PBEsol gives Ca2HfO4 [#139] (at 15 GPa) a computed band gap of 3.5 eV.

HSE06 predicts that Ir2BC [#187] has a computed band gap of 0.0 eV.

PBEsol predicts that Mo2WRu4Co [#12] has a computed band gap of 0.0 eV.

HSE06+D3(BJ) gives Ta2WS4Se2 [#156] a computed band gap of 0.0 eV.

rVV10 predicts that C12H4F4Cl2Se2 [#2] (remark: doubtful: the cell isn't fully relaxed) has a computed band gap of 1.5 eV.

HSE06 predicts that Al7As4Sb3 [#146] has a computed band gap of 1.9 eV. In experiments on Al7As4Sb3 (alloy, F-43m), the band gap is 1.64 eV (film, photocurrent spectrum).

HSE06 gives BaIn6Sn2 [#123] a computed band gap of 0.0 eV.

HSE06 gives ordered CdSe0.5S0.5 [#26] a computed band gap of 1.8 eV.

HSE06 gives HfGeO4 [#65] (-3.6% biaxial strain in the (100) plane, other dimensions held) a computed band gap of 3.7 eV.

HSE06+D3(BJ) gives C6H4ClN3 [#2] (at 1 GPa) a computed band gap of 3.7 eV.

HSE06 gives URhGa5 [#123] (+0.8% uniaxial strain along [100]) a computed band gap of 0.0 eV.

r2SCAN gives SrZnBiF [#129] (+0.5% biaxial strain in the (001) plane) (remark: doubtful: the gap is so narrow that the bands may be crossed or inverted) a computed band gap of 0.1 eV.

r2SCAN predicts that Y2Ru6Al3B [P-6m2] has a computed band gap of 0.0 eV.

HSE06 gives Nb7Ru [#229] a computed band gap of 0.0 eV.

r2SCAN gives Li8SnGeO8 [Amm2] a computed band gap of 3.9 eV.

r2SCAN gives Au2AgPd2Zn2 [C2/m] a computed band gap of 0.0 eV.